[DFT-PBEsol] InCr6Si (Pm-3, #200): Poisson's ratio from the Hill-averaged bulk and shear moduli = 0.270, speed of sound (longitudinal, polycrystalline) = 6.935 km s⁻¹, transverse acoustic velocity vT in polycrystalline form = 3.893 km s⁻¹, Debye temperature from elastic constants = 559.2 K
[TASK] Zr2Pr2O5S2 (I4/mmm, #139), P = 10 GPa: net magnetic moment μ = 0.36 μ_B/atom
[SevenNet-0 (machine-learned potential)] NiSmSi (I4_1md, #109): cell volume per atom = 18.9 Å^3/atom
[PET-OMat-S (machine-learned potential)] Ni2RhFe (P4/mmm, #123): Voigt–Reuss–Hill shear modulus = 89.06 GPa, Hill Young's modulus EH = 228.1 GPa, C11 = 240.1 GPa, C12 = 154.8 GPa, C13 = 130.7 GPa, C33 = 246.4 GPa
[r2SCAN+D3(BJ)] C7H7NO3S (P-1, #2), P = 4 GPa: distance from nitrogen to the furthest atom in its first coordination sphere = 1.231 Å, volume change = -15.01 %
[DFT-PBEsol] CaBF5 (Pmn2_1, #31) (remark: doubtful): harmonic average of the effective mass of holes over crystal directions = 5.442 mₑ
[DFT-r2SCAN] PbSnCs2Se6 (P1, #1), biaxially strained by +2% in the (001) plane: distance from selenium to the furthest atom in its first coordination sphere = 2.855 Å
[DD-RSH-CAM] CrAgLiO4 (I-4, #82): calculated smallest valence-to-conduction band gap at the same k-point = 4.159 eV
[HSE06+BSE] cubic CdRbCl3: index of refraction n at a wavelength of 589 nm accounting for electron-hole attraction = 1.905; vs expt.: CdRbCl3 (Pnma): refractive index 1.694 (powder, at 589 nm, least principal value, grain immersion in white light)
[HISS] CdPt5Pd2 (I4/mmm), +1.8% shear strain between [001] and [100]: calculated energy band gap = 0.00 eV
[DFT (LDA)] PtZr2Si2 (Immm, #71): DOS near EF (about ±0.2 eV) = 0.563 states/eV per atom
[SCAN+rVV10] Fe3Pd2Co3 (P3m1, #156), fixed Co3Pd2Ge3 cell: net magnetic moment μ = 1.94 μ_B/atom
[PET-OMAD-S (machine-learned potential)] Ge2SnC2 (C2/m, #12) (remark: doubtful: it relaxed to a cell whose proportions differ from the given one's by over 8%): Voigt–Reuss–Hill shear modulus = 38.00 GPa, Hill Young's modulus EH = 98.81 GPa, Poisson's ratio from the Hill-averaged bulk and shear moduli = 0.300, speed of sound (longitudinal, polycrystalline) = 4.530 km s⁻¹, transverse acoustic velocity vT in polycrystalline form = 2.421 km s⁻¹, Debye temperature from elastic constants = 328.3 K
[DFT-HSE06] BaAs2O6 (C2/c, #15), uniaxial ε_[001] = +1.5%, ε⊥ = 0: calculated energy band gap = 4.93 eV
[DFT-r2SCAN] Pb3STeSe (C2/m, #12), biaxially strained by +1.2% in the (100) plane: cell volume per atom = 30.5 Å^3/atom
[PET-MAD-S 1.6+D3(BJ) (machine-learned potential)] MgSr2I6 (C2/m, #12): frequency of the lowest Γ-point optical mode (negative values denote imaginary frequencies) = 23.09 cm⁻¹
[DFT-r2SCAN] Ni9FeNb2 (P4/mmm, #123): cell volume per atom = 11.7 Å^3/atom
[DFT-r2SCAN] Mn2YbGe2 (I4/mmm, #139), biaxially strained by +1.6% in the (001) plane (remark: not the ground state; 4f moments left out): DOS near EF (about ±0.2 eV) = 0.379 states/eV per atom, degree of spin polarisation around EF = 1.61 %, largest atomic spin magnetic moment = 3.867 μB, E_strained − E_unstrained = 3.382 meV/atom, direction-averaged in-plane stress σip (positive for tension) = 1.911 GPa; vs expt.: Mn2YbGe2 (I4/mmm): ordered moment 3.03 μB (for Mn, at 10 K, by neutron diffraction, on a powder)
[DFT-r2SCAN] Ni3Co3FeMn (Cmmm, #65): DOS near EF (about ±0.4 eV) = 0.725 states/eV per atom, degree of spin polarisation around EF = -50.72 %, largest atomic spin magnetic moment = 3.275 μB
[DFT-r2SCAN] ordered Mg0.5Cd0.5Se (P3m1, #156): relative energy vs. the P-6m2 polymorph = -89.04 meV/atom
[DFT-PBEsol] Co21Ga2B6 (Fm-3m), at 8 GPa: DOS near EF (about ±0.4 eV) = 1.185 states/eV per atom, degree of spin polarisation around EF = -34.04 %, largest atomic spin magnetic moment = 1.428 μB
[DFT-HSE06] Ag2CuF4 (Cmce): net magnetic moment μ = 0.14 μ_B/atom
[HSE06+D3(BJ)] wurtzite CdSe (P6_3mc, #186): cell volume per atom = 27.8 Å^3/atom; vs expt.: volume 28.05 Å³/atom (diffraction)
[DFT-HSE06] AgSc5S8 (F-43m, #216): cell volume per atom = 22.1 Å^3/atom
[DFT-r2SCAN] Pd3Au3In2 (Pmmm), -1.5% uniaxial strain along [001], other dimensions held: reflectance (589 nm) = 61.15 %, RI at 589 nm = 2.364, 589 nm extinction coefficient = 3.609, RI at 193 nm = 1.479, 193 nm extinction coefficient = 1.738
[PBEsol+DMFT] Hf2FeSi2 (P4/mbm, #127): largest screened d-shell local moment in the paramagnetic phase = 0.509 μB, largest instantaneous d-shell moment m_inst = 1.780 μB, effective mass enhancement = 1.592
[SevenNet-l3i5 (machine-learned potential)] Mn3P (I-4, #82), uniaxially strained by +0.8% along [001]: E_strained − E_unstrained = 0.272 meV/atom, axial stress under uniaxial loading (tensile positive) = 0.986 GPa
[DFT-r2SCAN] Mn3Co2PtNi2 (Fmm2), -2.4% biaxial strain in the (001) plane (remark: doubtful: it relaxed to a cell whose proportions differ from the given one's by over 8%): DOS near EF (about ±0.4 eV) = 0.633 states/eV per atom, largest atomic spin magnetic moment = 3.754 μB, E_strained − E_unstrained = 12.16 meV/atom, direction-averaged in-plane stress σip (positive for tension) = -6.852 GPa
[DFT-r2SCAN] Pt3SnTe8 (P2/m, #10): calculated energy band gap = 0.00 eV
[PET-OMat-S (machine-learned potential)] Pd9CuSn2 (P4/mmm), +2% uniaxial strain along [110], other dimensions held: E_strained − E_unstrained = 3.881 meV/atom, axial stress under uniaxial loading (tensile positive) = 3.782 GPa
[DFT-r2SCAN] Al3In3Sb2As4 (P3m1, #156): formation energy = -0.38 eV atom⁻¹
[DFT-r2SCAN] ZrSrBaS4 (P2_1/m, #11): electron band mass = 0.70 mₑ